First-principles data

crystal  space group  measured  theory  remark  result
CsTi3Bi5  P6/mmm  -  optB86b-vdW  -  second-order elastic constant C33 26.0 GPa; second-order elastic constant C44 12.7 GPa; second-order elastic constant C66 25.4 GPa
C15 ZrFe2  Fd-3m, #227  saturation moment per atom = 1.04 μB (cubic Laves, polycrystal, 4.2 K, saturation magnetization)  r²SCAN  -  magnetic moment 1.19 μB/atom
chalcopyrite zinc germanium phosphide  I-42d, #122  a = 5.465, c = 10.708 Å (chalcopyrite, single crystal)  PBE+D3  -  a 5.431 Å; lattice constant c 10.711 Å
NiSO4  Cmcm  volume = 10.68 Å³/atom (diffraction)  MS2  -  cell volume per atom 10.7 Å³/atom
InBr (indium(I) bromide)  Cmcm, #63  smallest direct gap = 2.33 eV (2 K, polarised reflection)  B3LYP  it relaxed far from the starting structure  calculated direct gap Eg^dir 3.73 eV
As1 Ce1 Rh1  Pnma, #62  bulk modulus = 70 GPa (250 K, synchrotron powder XRD in a diamond anvil cell to 2.5 GPa)  vdW-DF-cx  -  compression modulus 100 GPa
tetragonal zinc fluoride  -  volume = 11.55 Å³/atom (diffraction)  LDA  -  cell volume per atom 11.0 Å³/atom
defect chalcopyrite zinc thiogallate  I-4, #82  a = 5.27, c = 10.4 Å  r2SCAN0  -  a 5.311 Å; lattice constant c 10.356 Å
Cu2 O2 Pb1  C2/c, #15  band gap = 1.7 eV (powder, optical measurement)  HSE06+D3  -  calculated direct gap Eg^dir 1.73 eV
Ce1 Pt1  Cmcm, #63  formation enthalpy = -207.6 kJ/mol (298 K, high temperature calorimetry)  rev-vdW-DF2  -  ΔHf -1.06 eV/atom
TiBr2 (titanium dibromide)  P-3m1, #164  -  PBE  -  calculated direct gap Eg^dir 0.10 eV
perovskite potassium copper fluoride  I4/mcm, #140  ordered moment = 0.48 μB (polytype a, for Cu)  SCAN  -  Cu spin moment 0.75 Bohr magnetons
malayaite (CaSnSiO5)  -  -  HSE06, corrected for spin-orbit coupling  -  ΔHf -2.59 eV/atom
LiGaO2  Pna21  -  SCAN  -  ΔHf -2.20 eV/atom
alpha-calcium fluoride  -  bulk modulus = 82.7 GPa (cubic, single crystal)  r²SCAN  -  compression modulus 90 GPa
InTe (indium monotelluride)  Fm-3m, #225  a = 6.154 Å  RPBE  -  a 6.374 Å